Computed values

Within MACE-MPA-0 (machine-learned potential), the (1 0 0) surface of CoSiV in Pnma (8.9 Å film) is found to have a surface energy per unit area of 2.95 J m⁻².
The (10-10) surface of wurtzite CdS in P63mc (14.3 Å film) was studied in PBE, where its IP equals 5.90 eV. When CdS (P63mc) is measured, the ionisation energy is 7.26 eV (photoemission).
A neutral silicon-site vacancy in GeSiW in I4mm (27-atom cell, from the pure elements) was studied in PBEsol, where its formation energy E_f equals 2.05 eV.
Within vdW-DF-C09, arsenic replacing selenium in ordered Cd0.75Zn0.25Se in P-43m (1 in 16) (remark: doubtful: it includes the strain energy of another functional's geometry) is found to have an energy of substitution of 2.00 eV.
The (11-20) surface of ordered Sc0.5Al0.5N in P3m1 (10.0 Å film) was studied in PBE, where its average nearest-neighbor distance equals 1.914 angstrom, its slab thickness d between the centres of the outermost atoms equals 8.613 angstrom and its separation of the closest pair of atoms equals 1.818 angstrom.
Within optB88-vdW, an ultrathin sheet of Ga2Se2Te in R-3m (1 layer) is found to have a workfunction of 5.48 eV.
InGaAsSb in P3m1 was studied in PBE, where its near-Fermi-level density of states (DOS, window half-width ≈ 0.4 eV) equals 0.138 states/eV per atom.
Ni3Al4 in C2/m was studied in vdW-DF-cx, where its near-Fermi-level density of states (DOS, window half-width ≈ 0.2 eV) equals 0.496 states/eV per atom.
The (11-20) surface of ordered AlP0.75As0.25 in R3m (3.9 Å film) was studied in PBE+D3(BJ) (remark: doubtful: it includes the strain energy of another functional's geometry), where its surface energy per unit area equals 0.89 J m⁻².
Within PBE, Ag5CuSn2 in Pmm2 is found to have a lattice parameter a of 4.790 angstrom, a unit-cell edge length b of 5.925 angstrom and a unit-cell edge length c of 5.267 angstrom.
Within GFN1-xTB (tight binding), Al3AsP2 in Cm is found to have an arithmetic mean of the Voigt and Reuss shear moduli of 34.96 GPa and an isotropic Young's modulus in the Voigt–Reuss–Hill (VRH) scheme of 89.79 GPa.
InGaP6O18 in P1 was studied in r2SCAN+D3(BJ) (remark: doubtful: it includes the strain energy of another functional's geometry), where its mixing energy relative to InP3O9 and GaP3O9 in the Cc structure equals 0.521 meV per atom.
Within AM05, the (0 0 1) surface of rocksalt NTi in Fm-3m (8.5 Å film) is found to have a near-Fermi-level density of states (DOS, window half-width ≈ 0.2 eV) of 0.553 states/eV per atom.
Within PBEsol, the (11-20) surface of Al2P3Sc in P-6m2 (7.2 Å film) is found to have an average nearest-neighbor distance of 2.420 angstrom, a slab thickness d between the centres of the outermost atoms of 6.418 angstrom and a separation of the closest pair of atoms of 2.373 angstrom.
Within PBEsol, As2Ga3O12P in C2 is found to have a speed of sound (shear waves, polycrystal) of 2.376 km s⁻¹ and a Debye temperature from elastic wave velocities of 328.8 K.
A sheet of Hf3TaS3Se5 was studied in PBE, where its workfunction equals 5.03 eV.
Within PBE+D3(BJ), an ultrathin sheet of MoS2Te2W in Pm (1 layer) is found to have a near-Fermi-level density of states (DOS, window half-width ≈ 0.2 eV) of 0.345 states/eV per atom.
Within r²SCAN, a (100) film of Ba2PdO3 (about 10 Å thick, with Sr for the outermost Ba) is found to have a workfunction of 2.74 eV.
NbS4W in Pmma was studied in optB88-vdW, where its calculated band-gap energy equals 0.00 eV.
ordered Sc0.6In0.4N in C2/m was studied in PBE (remark: doubtful: it includes the strain energy of another functional's geometry), where its E_f equals -0.98 eV atom⁻¹.
Within rVV10, LiO2Sb in P4mm is found to have an electron band mass of 0.84 mₑ.
The (0 0 1) surface of Ge6HfTa2 in C222 (6.8 Å film) was studied in r²SCAN, where its near-Fermi-level density of states (DOS, window half-width ≈ 0.2 eV) equals 0.678 states/eV per atom.
Within PBE, an ultrathin sheet of SeTeZr in P3m1 (1 layer) is found to have a workfunction of 4.93 eV.
Within PBE+rVV10L, the (1 0 0) surface of B2CNi2Y in I4/mmm (5.3 Å film) is found to have a workfunction of 4.13 eV.
Within r²SCAN, the (11-20) surface of ordered Mo0.5W0.5N in P-6m2 (5.7 Å film) is found to have a near-Fermi-level density of states (DOS, window half-width ≈ 0.2 eV) of 0.322 states/eV per atom.
Within PBE, sulfur replacing nitrogen in CHf3N2 in P-3m1 (1 in 8) is found to have a near-Fermi-level density of states (DOS, window half-width ≈ 0.4 eV) of 0.259 states/eV per atom.
Within HSE06, an ultrathin sheet of Bi2SeTe2 is found to have a calculated band-gap energy of 1.39 eV.
Within r²SCAN, a neutral Hg vacancy in HgCdSTe in P-4m2 (32-atom cell, from the pure elements) (remark: doubtful) is found to have a formation energy E_f of 1.75 eV.
Within PBE, the (11-20) surface of K4P2Zn in R-3m (5.6 Å film) is found to have an IP of 1.44 eV.
Within LDA, a sheet of NbBiCl in P3m1 (2 layers) is found to have a calculated band-gap energy of 0.00 eV.
Within PBEsol, the (11-20) surface of InO3Sc in R3c (5.4 Å film) is found to have a calculated direct gap Eg,dir of 2.045 eV.
Within PBEsol, the (1 1 0) surface of CuTe in Fm-3m (9.5 Å film) is found to have an average nearest-neighbor distance of 2.618 angstrom, a slab thickness d between the centres of the outermost atoms of 7.487 angstrom and a separation of the closest pair of atoms of 2.594 angstrom.